Computed values

When TiIr2Sn2 in P-3m1 is calculated with r²SCAN, the volume is 18.5 Å³/atom.
We ran r²SCAN on Ni3TeO6 in R-3 and found that its volume is 10.3 Å³/atom. When Ni3TeO6 (R3) is measured, the volume is 10.34 Å³/atom (diffraction).
We ran r2SCAN+rVV10 on LaCrOS2 in Pnma and found that its volume is 17.5 Å³/atom. Experimentally, it has a volume of 17.41 Å³/atom (diffraction).
When LaCu5Al3 in Cmcm is calculated with r²SCAN, the volume is 16.4 Å³/atom.
When Li13Sn5 in P-3m1 is calculated with r²SCAN, the volume is 18.0 Å³/atom. As measured, it has a volume of 18.20 Å³/atom (diffraction).
When Be6B2O9 in P1 is calculated with r²SCAN, the volume is 6.9 Å³/atom.
When Sb2OCl8 in P-1 is calculated with r2SCAN+D3, the volume is 27.3 Å³/atom.
We ran HSE06 on LiAg3HfS4 in P-43m and found that its volume is 24.6 Å³/atom.
We ran HSE06 on Na2ZnSe2 in Ibam and found that its volume is 24.0 Å³/atom.
We ran PBE on Rb3AuSe2 in R-3c and found that its volume is 40.6 Å³/atom.
We ran r2SCAN+rVV10 on GdCl2 in R3m and found that its volume is 26.0 Å³/atom.
When MnRuO4 in I41/a is calculated with r2SCAN+U, the volume is 9.9 Å³/atom.
When Ag3F4 in P21/c is calculated with r²SCAN, the volume is 14.8 Å³/atom.
We ran r²SCAN on NaLu(SO4)2 in P21/m and found that its volume is 12.4 Å³/atom.
When K2IrInH6 in Fm-3m is calculated with r2SCANh, the volume is 13.7 Å³/atom.
When NaInTe2 in R-3m is calculated with PBE, the volume is 31.2 Å³/atom. In the lab, NaInTe2 (I4/mcm) shows a volume of 31.53 Å³/atom (diffraction).